{"compound": "CdZn2O3", "space_group": "P3m1", "method": "MACE-MPA-0 (machine-learned potential)", "volume [Å3/atom]": 13.8}
{"compound": "Gd4BiSbS4", "space_group": "P4/mmm", "method": "HISS", "volume [Å3/atom]": 28.9}
{"compound": "C3Te2", "space_group": "Cmce", "system": "under 4 GPa pressure", "method": "rev-vdW-DF2", "volume [Å3/atom]": 16.9}
{"compound": "Rb2AgBr7", "space_group": "I4/mmm", "method": "DFT (r2SCAN)", "volume [Å3/atom]": 36.0}
{"compound": "Y7Ni2TeSe", "space_group": "Imm2", "system": "[001] axis strained uniaxially by +0.5%", "method": "DFT (PBEsol)", "volume [Å3/atom]": 24.5}
{"compound": "SO3 (sulfur(VI) oxide)", "space_group": "P-42_1c", "experiment": "SO3 (Pna21): volume = 14.34 Å³/atom (diffraction)", "method": "rev-vdW-DF2", "volume [Å3/atom]": 13.4}
{"compound": "NbRh", "space_group": "Pmma", "experiment": "NbRh (P4/mmm): volume = 15.38 Å³/atom (diffraction)", "method": "PET-OMAD-S (machine-learned potential)", "volume [Å3/atom]": 15.3}
{"compound": "CaMg2S3", "space_group": "C2/m", "method": "DFT (PBEsol)", "volume [Å3/atom]": 19.0}
{"compound": "SrTlO6I", "space_group": "P312", "method": "MACE-MPA-0 (machine-learned potential)", "volume [Å3/atom]": 16.2}
{"compound": "RuCo6Ag3", "space_group": "P3m1", "method": "MACE-MPA-0 (machine-learned potential)", "volume [Å3/atom]": 13.5}
{"compound": "PdNi3Au3In5", "space_group": "P3m1", "method": "SG4", "volume [Å3/atom]": 18.6}
{"compound": "B2 CuTi", "space_group": "Pm-3m", "experiment": "CuTi (P4/mmm): volume = 14.08 Å³/atom (diffraction)", "method": "SevenNet-l3i5 (machine-learned potential)", "volume [Å3/atom]": 14.6}